Computed values

GGA-PBE gives ordered AlAs0.5P0.5 (P3m1) a lattice constant a of 3.967 Å and a unit-cell parameter c of 6.518 Å.
SevenNet-0 (machine-learned potential) predicts that a neutral As self-interstitial (As(i)) in Nb2CAs MAX phase (P63/mmc) (32-atom supercell, referenced to the pure elements) has a defect formation energy of 3.93 eV.
PBE0@PBE predicts that the (010) surface of LiInSe2 (Pna21) (12.8 Å film) has an electron affinity χ of 3.74 eV.
PET-OMat-S (machine-learned potential) gives Sc3CoC4 (Immm) an atomic volume of 11.1 Å³ per atom. When Sc3CoC4 (Immm) is measured, the volume is 11.11 Å³/atom (293 K, diffraction).